According to GGA-PBEsol, La2Au2AlInGa4 (space group Pmm2) (1 + 1 superlattice) has a N(E) within ~0.4 eV of E_F of 0.298 states/eV per atom.

At the rev-vdW-DF2 level, Zr2Ti2TeSSe6 (space group Pm) (1 + 1 superlattice) shows a N(E) within ~0.4 eV of E_F of 0.385 states/eV per atom.

According to r2SCAN+SOC, ZrTiPt2Si4 (space group C2/m, monoclinic) (superlattice period 2 + 2) has a N(E) within ~0.4 eV of E_F of 0.279 states/eV per atom.

According to HSEsol, Co (space group Fm-3m) has a N(E) within ~0.4 eV of E_F of 0.408 states/eV per atom, a near-E_F spin polarization of -53.92 % and a maximum local spin moment of 1.836 μ_B. As measured, Co (cubic close-packed (fcc), nanocrystalline, Fm-3m) has an ordered moment of 1.8 μB (film, 21.6 nm, for Co, 300 K, SQUID magnetometry).